First-principles data

Mg6Sb3As (space group R-3m, rhombohedral); r2SCAN; calculated band gap 0.53 eV
TiNbSiGe (space group Pmm2, orthorhombic); PBEsol; lattice constant a 3.557 Å; lattice constant b 7.570 Å; lattice constant c 4.599 Å; density 6.478 g/cm³; mean distance to the nearest neighbour 2.591 Å
GeSi4C4Sn (space group P3m1, trigonal), -1.6% biaxial strain in the (11-20) plane; SevenNet-0 (machine-learned potential); volume 13.2 Å³/atom
Na2BiSbO4 (space group P1, triclinic); LAK; mean electron effective mass 0.46 m_e
Sr5Bi3 (space group P63/mcm, hexagonal), +0.75% uniaxial strain along [11-20]; PET-OMat-S (machine-learned potential); volume 39.5 Å³/atom
GeSi7 (space group P-4m2, tetragonal), -3% biaxial strain in the (001) plane; Tersoff (force field); volume 19.7 Å³/atom
rock-salt hafnium nitride (space group Fm-3m, cubic); PBEsol; volume 11.4 Å³/atom; vs experiment: volume = 11.53 Å³/atom (diffraction)
MnB2 (space group P6/mmm), +3% biaxial strain in the (0001) plane; PBEsol; net magnetic moment 0.00 μB/atom; vs experiment: unstrained MnB2 (AlB2 type, P6/mmm): saturation moment per atom = 0.0833 μB (bulk magnetic measurements)
YS (yttrium monosulfide) (space group Fm-3m, cubic), on the lattice of LaS; LDA; density of states within about 0.2 eV of the Fermi level 0.555 states/eV per atom; mean Fermi velocity 7.440 10⁵ m/s
AgCu3O2 (space group R-3m); AM05 (remark: without LO-TO splitting); highest zone-center phonon frequency 608 cm-1
Li3Br2I (space group I4/mmm); PBEsol; formation energy -1.56 eV/atom
MoSnTe4 (space group P-6m2); LDA (remark: doubtful: it includes the strain energy of another functional's geometry); formation energy -0.07 eV/atom
Fe2AlB2 MAB phase; PET-OMat-S (machine-learned potential); volume 9.0 Å³/atom; vs experiment: volume = 9.28 Å³/atom (diffraction)
Hg5S4Se (space group R3m, rhombohedral); PET-OMAD-S (machine-learned potential); bulk modulus 56 GPa
wurtzite boron arsenide; PBEsol; shear modulus (Hill average) 129.7 GPa; Young's modulus (Hill average) 297.8 GPa; elastic constant C11 332.1 GPa; elastic constant C12 59.21 GPa; elastic constant C13 28.23 GPa; vs experiment: BAs (cubic, F-43m): Young's modulus = 388 GPa (single crystal); BAs (zincblende, F-43m): shear modulus = 128 GPa (single crystal, averaged)
NbSi2 (space group Fm-3m); r2SCAN+rVV10 (remark: doubtful); density of states within about 0.2 eV of the Fermi level 0.686 states/eV per atom
In2Ga3Al3N8 (space group Pm, monoclinic), -3% biaxial strain in the (001) plane, other dimensions held; PET-OMat-S (machine-learned potential); energy relative to the unstrained cell 28.66 meV/atom; mean in-plane stress, positive in tension -13.24 GPa
TaWN2 (space group Imm2); PBE; lattice constant a 2.924 Å; lattice constant b 5.777 Å; lattice constant c 5.041 Å; density 15.32 g/cm³; mean distance to the nearest neighbour 2.207 Å; shortest distance from Ta to its first shell of neighbours 2.213 Å
Hg4MgSeTe4 (space group I-4, tetragonal), -0.75% uniaxial strain along [110]; PBE; volume 34.9 Å³/atom
Ga2ScInO6 (space group R3), -3% biaxial strain in the (0001) plane, other dimensions held; HSE06; calculated band gap 5.07 eV
rock-salt ScS (space group Fm-3m); LDA; volume 16.7 Å³/atom; vs experiment: volume = 17.23 Å³/atom (diffraction)
HfZrTi2O8 (space group Pmmm, orthorhombic); r2SCAN (remark: doubtful); mean electron effective mass 1.06 m_e
TiMo2SnSe8 (space group C2/m, monoclinic), -2% uniaxial strain along [001]; PBEsol; density of states within about 0.4 eV of the Fermi level 0.496 states/eV per atom; energy relative to the unstrained cell 1.352 meV/atom; uniaxial stress, positive in tension -1.004 GPa
WZr2SnTe8 (space group Pm, monoclinic), at 4 GPa; rev-vdW-DF2; density of states within about 0.4 eV of the Fermi level 0.486 states/eV per atom